DFT-r2SCAN predicts that Ba₄PO [P2/m, no. 10] has an average DOS within approximately ±0.2 eV of the Fermi level of 0.816 states/eV per atom, an intraband plasma frequency ω_p (isotropic average) of 1.861 eV and an orientationally averaged ρλ figure of merit of 41.32 10⁻¹⁶ Ω m².
SCAN predicts that PbZn₃Se₄ [R3m, no. 160] has a hole eff. mass (directional harmonic avg.) of 0.542 m₀.
HSE12 gives Y₃ZrO [Pm3̄m, no. 221] a theoretical band gap of 0.00 eV.
DFT-r2SCAN predicts that TiTa₂WN₄ [P3m1, no. 156] has an a-axis lattice constant of 2.903 Å, a unit-cell parameter c of 11.36 Å, a mass density of 13.02 g/cm^3 and a mean nearest-neighbor separation of 2.173 Å.
DFT-HSE06 predicts that Ga₄PN₂Sb [Pm, no. 6] has an incompressibility of 102 GPa.
SevenNet-0 (machine-learned potential) predicts that Sr₂GeAl₇ [P4̄m2, no. 115] has a G_VRH of 11.59 GPa, a VRH-averaged elastic modulus E of 32.26 GPa, an elastic stiffness coefficient c11 of 66.52 GPa, an elastic stiffness coefficient c12 of 31.97 GPa, an elastic stiffness coefficient c13 of 45.73 GPa and an elastic stiffness coefficient c33 of 79.13 GPa.
r2SCAN+SOC predicts that CaB₂HfO₆ [R3̄c, no. 167] (-2.4% biaxial strain in the (0001) plane) has a ΔE vs. the undeformed cell of 10.90 meV/atom and a half-trace of the in-plane stress tensor (compression negative) of -6.500 GPa.
DFT-r2SCAN gives Ti₄IrCu [P4/mmm, no. 123] a frequency of the lowest Γ-point optical mode (negative values denote imaginary frequencies) of 97.69 cm⁻¹.
DFT-PBEsol predicts that ferroelectric LiTaO3 [R3c] (+3% biaxial strain in the (0001) plane) has a ΔE vs. the undeformed cell of 12.07 meV/atom and a half-trace of the in-plane stress tensor (compression negative) of 6.213 GPa.
r2SCAN+rVV10 gives YNi₂Ga₄ [I4/mmm, no. 139] an average DOS within approximately ±0.2 eV of the Fermi level of 0.481 states/eV per atom.
In the lab, ScVO4 (I41/amd) shows a volume of 11.79 Å³/atom (296 K, diffraction). DFT (LDA) predicts that zircon-type ScVO4 [I41/amd] has a volume of 11.2 Å³ per atom.
DFT-r2SCAN gives Ca₂HgZnSe₄ [R3m, no. 160] a m_e* of 0.15 m₀.
DFT-PBEsol gives ScIn₃Bi₂O₄ [Amm2, no. 38] a ΔH_f of -1.29 eV atom⁻¹.
DFT (LDA) gives Na₈SeO₃ [Pm3̄m, no. 221] a volume of 16.0 Å³ per atom.
vdW-DF2 gives Rb₂LiIrI₆ [P3̄m1, no. 164] (remark: doubtful) a hole eff. mass (directional harmonic avg.) of 2.220 m₀.
DFT-r2SCAN gives ScW₂B₆ [P6/mmm, no. 191] a mass density of 9.883 g/cm^3, a mean nearest-neighbor separation of 1.978 Å, an a-axis lattice constant of 5.312 Å, a unit-cell parameter c of 3.283 Å and a mean bond length between the W site and its 12 nearest neighbours of 2.412 Å.
DFT-HSE06 predicts that Pb2InTaO6 [P4/mmm] has a mass density of 9.700 g/cm^3, a mean nearest-neighbor separation of 2.151 Å, an a-axis lattice constant of 4.081 Å, a unit-cell parameter c of 8.286 Å and a mean bond length between the In site and its 6 nearest neighbours of 2.094 Å.
DFT (LDA) gives Ga2Al2P3Bi [P3m1] a theoretical band gap of 0.00 eV.
PBEsol+D4 predicts that bromine monochloride (BrCl) [Cmcm, no. 63] (-0.5% biaxial strain in the (100) plane) (remark: doubtful: it relaxed to a cell whose proportions differ from the given one's by over 8%) has a volume of 27.2 Å³ per atom.
PET-OMAD-S (machine-learned potential) gives Au₃InSnBi [R3, no. 146] an elastic stiffness coefficient c44 of 9.57 GPa, a Hill-averaged Poisson ratio of 0.445, a longitudinal wave velocity of the polycrystalline aggregate of 2.764 km/s, a S-wave velocity of the polycrystalline material of 0.872 km/s and a Debye temperature derived from elastic moduli of 104.7 K.
DFT-PBEsol predicts that Zn₂HfSiO₆ [R3, no. 146] has an elastic stiffness coefficient c13 of 143.1 GPa, an elastic stiffness coefficient c33 of 282.2 GPa, an elastic stiffness coefficient c44 of 107.2 GPa, a Hill-averaged Poisson ratio of 0.293, a longitudinal wave velocity of the polycrystalline aggregate of 7.069 km/s and a S-wave velocity of the polycrystalline material of 3.824 km/s.
r2SCAN+SOC predicts that AuCuF6 [R-3] (+1.5% shear strain between [0001] and [11-20]) (remark: doubtful: the gap is so narrow that the bands may be crossed or inverted) has a theoretical band gap of 0.12 eV.
rVV10 gives AuYTe₂ [R3m, no. 160] (remark: without LO-TO splitting) a highest Γ-point phonon frequency of 205 cm⁻¹.
DFT-PBEsol predicts that RbK₂H₂F [I4/mmm, no. 139] (+1.5% biaxial strain in the (001) plane, other dimensions held) has a static dielectric constant of 8.4.
In the lab, ZnGeP2 (I-42d) shows a formation enthalpy of -96.7 kJ/mol. SevenNet-l3i5+D3(BJ) (machine-learned potential) gives chalcopyrite ZnGeP2 [I-42d] a ΔH_f of -0.19 eV atom⁻¹.
DFT-r2SCAN predicts that HfAuCd2 [F-43m] has a volume of 19.4 Å³ per atom.
DFT-PBEsol gives Mg₂SnTe₃ [Immm, no. 71] a G_VRH of 27.07 GPa, a VRH-averaged elastic modulus E of 68.51 GPa, a Hill-averaged Poisson ratio of 0.266, a longitudinal wave velocity of the polycrystalline aggregate of 3.935 km/s, a S-wave velocity of the polycrystalline material of 2.224 km/s and a Debye temperature derived from elastic moduli of 243.0 K.
DFT-HSE06 gives potassium hydrosulfide (KHS) [I4/m, no. 87] a volume of 21.3 Å³ per atom.
DFT-HSE06 predicts that In₂C₃N₆ [R3̄c, no. 167] has a theoretical band gap of 3.38 eV.
DFT (LDA) gives Al₂AsSb [P3m1, no. 156] (at 0.5 GPa) a theoretical minimum direct energy gap of 0.260 eV.
WC predicts that HfTiN₂O [I4mm, no. 107] (remark: doubtful) has a hole eff. mass (directional harmonic avg.) of 0.527 m₀.
PET-MAD-S 1.6 (machine-learned potential) gives TiV₂C₂ [R3̄m, no. 166] an elastic stiffness coefficient c44 of 95.03 GPa, a Hill-averaged Poisson ratio of 0.234, a longitudinal wave velocity of the polycrystalline aggregate of 8.113 km/s, a S-wave velocity of the polycrystalline material of 4.784 km/s and a Debye temperature derived from elastic moduli of 719.7 K.